Simulation summary

ZrHf5N6 (P-6m2)
functional: r2SCAN meta-GGA
remark: doubtful: it includes the strain energy of another functional's geometry
formation energy: -2.0 eV per atom

V4C3Si (P63/mmc)
functional: DFT (PBEsol)
remark: without LO-TO splitting
highest zone-center phonon frequency: 725 cm⁻¹

Sn2Pb3Si3 (R3m)
functional: SCAN
remark: doubtful: it includes the strain energy of another functional's geometry
formation energy: 0.3 eV per atom

ScGe2NbO8 (I-4)
functional: MACE-MPA-0 (machine-learned potential)
formation energy: -2.4 eV per atom

rock-salt HfC (Fm-3m)
functional: DFT-LDA
density of states within about 0.2 eV of the Fermi level: 0.144 states/eV per atom
shear modulus (Hill average): 199.7 GPa
Young's modulus (Hill average): 480.3 GPa
elastic constant C11: 585.1 GPa
elastic constant C12: 111.1 GPa
elastic constant C44: 178.1 GPa
experiment: shear modulus 195 GPa (B1 NaCl, 298 K), Young's modulus 424.4 GPa (298 K, density 11.94 g/cm3), C11 500 GPa, C12 114 GPa (B1 NaCl, 298 K), C44 180 GPa

VTiHfN3 (I4mm)
functional: PET-OMat-S (machine-learned potential)
bulk modulus: 248 GPa

Ni3Fe2Mn (P4/mmm), +1% (001) biaxial strain
functional: rSCAN
net magnetic moment: 1.8 μB per atom

V10Sn3Si3 (P-62m)
functional: r2SCAN meta-GGA
lattice constant a: 7.414 Å
lattice constant c: 5.026 Å
density: 6.592 g/cm³
mean distance to the nearest neighbour: 2.474 Å
shortest distance from Sn to its first shell of neighbours: 2.629 Å
longest distance from Sn to its first shell of neighbours: 2.944 Å